First-principles data

DFT-r2SCAN predicts that the Ru₂TaTi(110) surface in P4/mmm (6.5 Å film) (remark: doubtful) has a density of states within about 0.2 eV of the Fermi energy of 0.707 states/eV per atom.
DFT-PBEsol gives the ordered Ga₀.₅Al₀.₅N(010) surface in Cm (7.9 Å film) an IP of 5.78 eV.
As measured, K2PdCl4 (P4/mmm) has an optical gap of 1.83 eV (single crystal, 8 K, optical absorption). DFT-r2SCAN gives K2PdCl4 in P4/mmm a calculated largest energy gap near the Fermi level of 2.343 eV and a calculated E_gap (HOMO-LUMO) of 1.719 eV.
DFT (LDA) gives the rock-salt LaSe(110) surface in Fm3̄m (8.5 Å film) a density of states within about 0.2 eV of the Fermi energy of 0.637 states/eV per atom.